{"formula": "Bi2Sb2S3Te3", "sg": "P2/m", "case": "sheet, 1 layer", "xc": "r2SCAN+D3(BJ)", "theoretical Eg (direct) [eV]": 0.575}
{"formula": "foordite tin niobate(001) surface", "case": "8.3-Å-thick slab", "xc": "HSE06", "theoretical Eg (direct) [eV]": 3.520}
{"formula": "ordered WS₁.₅Se₀.₅", "sg": "No. 7", "case": "atomically thin sheet, 2L", "xc": "vdW-DF3-opt2", "theoretical Eg (direct) [eV]": 1.454}
{"formula": "LiO₂ (lithium superoxide)", "sg": "No. 61", "xc": "r2SCAN", "theoretical Eg (direct) [eV]": 0.529}
{"formula": "Y2SSe2", "sg": "Immm", "case": "(010) surface, 5.6 Å film", "xc": "LDA", "theoretical Eg (direct) [eV]": 1.730}
{"formula": "Hg₂Zn₃Se₃Te₂(112̄0) surface", "sg": "No. 160", "case": "4.2-Å-thick slab", "xc": "HSE12", "theoretical Eg (direct) [eV]": 2.859}
{"formula": "HgZn2S2Se", "sg": "P3m1", "xc": "HISS+SOC", "theoretical Eg (direct) [eV]": 1.945, "direction-averaged hole mass mh (harmonic mean) [m₀]": 0.346}
{"formula": "ordered Cd₀.₄Zn₀.₆S(100) surface", "sg": "No. 5", "case": "13.2-Å-thick slab", "xc": "HISS", "theoretical Eg (direct) [eV]": 2.639}
{"formula": "Sr2MgSb2", "sg": "Cmc21", "case": "(100) surface, 9.5 Å film", "xc": "HSE06", "theoretical Eg (direct) [eV]": 1.068}
{"formula": "NaSnF2Br", "sg": "P21/m", "xc": "HSE12s", "theoretical Eg (direct) [eV]": 4.200}
{"formula": "Fr₅AuBr₄(100) surface", "sg": "No. 139", "case": "7.8-Å-thick slab", "xc": "HISS", "theoretical Eg (direct) [eV]": 2.705}
{"formula": "HfAs(001) surface", "sg": "No. 63", "case": "4.4-Å-thick slab", "xc": "HSE06", "remark": "doubtful", "theoretical Eg (direct) [eV]": 0.773}
{"formula": "Mg₃Hf₂TiN₆(100) surface", "sg": "No. 12", "case": "6.6-Å-thick slab", "xc": "r2SCAN", "theoretical Eg (direct) [eV]": 1.075}
{"formula": "BiGaO₃(001) surface", "sg": "No. 14", "case": "7.5-Å-thick slab", "xc": "PBEsol", "theoretical Eg (direct) [eV]": 3.113}
{"formula": "RbLiSnCl₆(112̄0) surface", "sg": "No. 149", "case": "13.0-Å-thick slab", "xc": "PBEsol", "theoretical Eg (direct) [eV]": 1.445}
{"formula": "ZnInAsTe", "sg": "No. 160", "xc": "HSEsol+SOC", "theoretical Eg (direct) [eV]": 0.627}
{"formula": "In2HfSiO7", "sg": "Cm", "case": "(010) surface, 13.2 Å film", "xc": "PBEsol", "theoretical Eg (direct) [eV]": 2.654}
{"formula": "LiMgBN₂(100) surface", "sg": "No. 119", "case": "15.1-Å-thick slab", "xc": "HSEsol", "theoretical Eg (direct) [eV]": 3.642}
{"formula": "BaSr₅O₆(010) surface", "sg": "No. 12", "case": "11.0-Å-thick slab", "xc": "SG4", "theoretical Eg (direct) [eV]": 1.818}
{"formula": "K₂PbSeTe(010) surface", "sg": "No. 11", "case": "13.5-Å-thick slab", "xc": "HSE06", "theoretical Eg (direct) [eV]": 1.829}
{"formula": "LiPF₆ (lithium hexafluorophosphate)", "sg": "No. 225", "case": "(001) surface, 14.6-Å-thick slab", "xc": "HISS", "theoretical Eg (direct) [eV]": 11.38}
{"formula": "SiTe (silicon monotelluride)", "sg": "No. 5", "case": "atomically thin sheet, 3L", "xc": "HSEsol", "theoretical Eg (direct) [eV]": 1.103}
{"formula": "In3Ga2PSb4", "sg": "R3m", "case": "(11-20) surface, 8.8 Å film", "xc": "mBEEF", "theoretical Eg (direct) [eV]": 0.972}
{"formula": "Cs₂Ga₂As₂O(110) surface", "sg": "No. 12", "case": "11.4-Å-thick slab", "xc": "HSE06", "theoretical Eg (direct) [eV]": 1.980}
{"formula": "ordered SnS₀.₅Se₀.₅", "sg": "No. 26", "xc": "r2SCAN+rVV10", "theoretical Eg (direct) [eV]": 1.204}
{"formula": "Be3ZnO4", "sg": "I-42m", "xc": "HSE06", "theoretical Eg (direct) [eV]": 6.374}
{"formula": "RbCl3", "sg": "P-1", "xc": "PBEsol", "theoretical Eg (direct) [eV]": 2.257}
{"formula": "Ra2Sn", "sg": "Fm-3m", "xc": "HSEsol", "theoretical Eg (direct) [eV]": 0.488}
{"formula": "CaZnO2", "sg": "P3121", "case": "(10-10) surface, 11.0 Å film", "xc": "HSE06", "theoretical Eg (direct) [eV]": 3.771}
{"formula": "Ga3AlPSb3", "case": "(11-20) film, about 8 Å thick (on the ordered crystal's own axes), with Bi for the outermost Sb", "xc": "BEEF-vdW", "theoretical Eg (direct) [eV]": 1.177}
{"formula": "HgBiAs(112̄0) surface", "sg": "No. 156", "case": "6.1-Å-thick slab", "xc": "HISS+SOC", "theoretical Eg (direct) [eV]": 1.035}
{"formula": "BaNb₂O₆ (barium metaniobate)", "sg": "No. 55", "case": "(100) surface, 9.1-Å-thick slab", "xc": "HSE06", "theoretical Eg (direct) [eV]": 4.484, "experiment": "bulk BaNb2O6 (C2221): band gap 3.84 eV (powder, diffuse reflectance)"}